DFT results

[GLLB-SC] ordered MoTe1.75S0.25 (Cm, no. 8): hole mass (harmonic mean over directions) = 3.275 m_e
[MACE-MPA-0 (machine-learned potential)] Fe8PtNi3 (P-3m1, no. 164): elastic constant C11 = 247.6 GPa, elastic constant C12 = 121.3 GPa, elastic constant C13 = 88.09 GPa, elastic constant C33 = 263.8 GPa, elastic constant C44 = 28.68 GPa
[PBE] SbVSe4, 2D sheet, εyy = +1.6%, other strain components zero, y in-plane and ⊥ shortest lattice vector: work function = 5.35 eV
[r2SCAN] SiGa (F-43m, no. 216) (remark: doubtful): volume = 21.9 Å³ per atom
[RPBE] silver sulphide (Ag2S) (Cmcm, no. 63), (001) in-plane biaxial strain of -0.5%: energy relative to the unstrained cell = 0.250 meV/atom, mean in-plane stress, positive in tension = -0.365 GPa
[PBEsol] aluminum antimonate (AlSbO4) (P3221, no. 154) (remark: without LO-TO splitting): highest zone-center phonon = 923 cm⁻¹
[LAK] TiNbN2 (P4/mmm, no. 123) (remark: doubtful: it includes the strain energy of another functional's geometry): formation energy = -1.42 eV per atom
[MS2] rock-salt tantalum carbide: density of states within about 0.2 eV of the Fermi level = 0.308 states/eV per atom, mean Fermi velocity = 9.807 10⁵ m/s
[PBE+D3(BJ)] ordered HfS1.75Se0.25 (Pm, no. 6): volume = 22.2 Å³ per atom
[PET-OMAD-S (machine-learned potential)] cadmium tin arsenide (CdSnAs2) (R3m, no. 160): formation energy = -0.04 eV per atom; vs observed: CdSnAs2 (I-42d): formation enthalpy = -60.7 kJ/mol
[HSEsol] ordered Mg0.5Zn0.5O (P-4m2, no. 115), pressure: 10 GPa: theoretical band gap = 3.84 eV; vs observed: Mg0.5Zn0.5O (alloy): band gap = 4.5 eV (film)
[PBEsol] Sc3GaN (Pm-3m, no. 221): formation energy = -1.26 eV per atom
[PBEsol] TiSi2NbC4 (P3m1, no. 156), (0001) in-plane biaxial strain of -0.8%: strain normal to the (0001) plane = 0.456 %
[r2SCAN] CsNaGe2Br6 (Pm): electron effective mass = 0.58 electron masses
[PET-MAD-S 1.6+D3(BJ) (machine-learned potential)] Se3Cl2 (P21/c, no. 14), ε_[100] = -1.2%, uniaxial: volume = 26.0 Å³ per atom
[PBE] In5AlSb6 (Cm, no. 8): shortest distance from Sb to its first shell of neighbours = 2.718 Å, longest distance from Sb to its first shell of neighbours = 2.906 Å
[PBE] V2Mn3Ga6 (Pmmn, no. 59): formation energy = -0.08 eV per atom
[PBEsol] cubic zinc sulphide: volume = 19.2 Å³ per atom; vs observed: volume = 20.51 Å³/atom (diffraction)
[Stillinger-Weber (force field)] HgZn3Se2Te2 (Pmm2, no. 25), biaxially strained by +1% in the (001) plane, cell otherwise fixed: energy relative to the unstrained cell = 2.227 meV/atom, mean in-plane stress, positive in tension = 1.298 GPa
[PBE+D3(BJ)] TaMoS4 (P-6m2, no. 187), biaxially strained by +2% in the (0001) plane, cell otherwise fixed: mean distance to the nearest neighbour = 2.450 Å, shortest distance from Ta to its first shell of neighbours = 2.467 Å, longest distance from Ta to its first shell of neighbours = 2.467 Å
[LDA] SnSb2Te4 (I-4m2, no. 119), pressure: 4 GPa: theoretical band gap = 0.00 eV
[r2SCAN] BaMn2F7 (C2/c, no. 15): largest spin moment on one atom = 4.210 μB
[PBE] RuPt2Ni3Si3 (Amm2) (remark: doubtful: it includes the strain energy of another functional's geometry): formation energy = -0.56 eV per atom
[rev-vdW-DF2] ordered W0.25Mo0.75Te2 (Pmm2, no. 25), ε_[001] = -1%, uniaxial: lattice constant a = 3.543 Å, lattice constant b = 14.10 Å, lattice constant c = 6.062 Å, density = 8.185 g/cm³, mean distance to the nearest neighbour = 2.725 Å, shortest distance from Mo to its first shell of neighbours = 2.724 Å